| Formula | Space group | System | experiment | Theory | Remark | Result |
|---|---|---|---|---|---|---|
| Al6PAs5 | P-4m2, #115 | - | - | B1WC | - | calculated largest spacing between adjacent energy levels near the Fermi level 2.063 eV; calculated ε(lowest unoccupied) − ε(highest occupied) 2.063 eV |
| wurtzite GaAs | P63mc | - | GaAs (F-43m): band gap = 1.42 eV (300 K, bulk) | HISS | - | calculated largest spacing between adjacent energy levels near the Fermi level 1.758 eV; calculated ε(lowest unoccupied) − ε(highest occupied) 1.758 eV |
| La4Cu4O4SSe3 | P4mm, #99 | - | - | GW (G0W0@r2SCAN) | - | calculated largest spacing between adjacent energy levels near the Fermi level 2.466 eV; calculated ε(lowest unoccupied) − ε(highest occupied) 2.466 eV |
| β-TeO3 | - | W atom occupying a Te lattice site (WTe), 1 in 8 | undoped TeO3 (VF3-type rhombohedral (phase I, beta-TeO3), R-3c): band gap = 3.25 eV (powder) | r2SCANh | - | calculated largest spacing between adjacent energy levels near the Fermi level 3.192 eV; calculated ε(lowest unoccupied) − ε(highest occupied) 3.192 eV |
| CdB2GeO6 | R-3, #148 | Zn atom occupying a Cd lattice site (ZnCd), 1 in 4 | - | DFT (r2SCAN) | - | calculated largest spacing between adjacent energy levels near the Fermi level 4.352 eV; calculated ε(lowest unoccupied) − ε(highest occupied) 4.352 eV |
| GaN | - | Eu atom occupying a Ga lattice site (EuGa), 1 in 18 | undoped GaN (P63mc): band gap = 3.39 eV (bulk) | hybrid DFT (HSE06) | doubtful | calculated largest spacing between adjacent energy levels near the Fermi level 2.685 eV |
| Cd3Zn5S5Se3 | P1, #1 | neutral Se monovacancy (VSe) (next to 4 Zn), 32-atom cell | - | hybrid DFT (HSE06) | - | calculated largest spacing between adjacent energy levels near the Fermi level 2.050 eV; calculated ε(lowest unoccupied) − ε(highest occupied) 2.050 eV |
| hexagonal diamond Si | - | substitutional W (WSi), 1 in 36 | undoped Si (4-layer polytype, P63/mmc): band gap = 1.2 eV (optical transmission) | r2SCANh | - | calculated largest spacing between adjacent energy levels near the Fermi level 1.107 eV; calculated ε(lowest unoccupied) − ε(highest occupied) 1.107 eV; total spin moment per cell 2 μ_B; maximum site-projected spin moment 1.329 μ_B |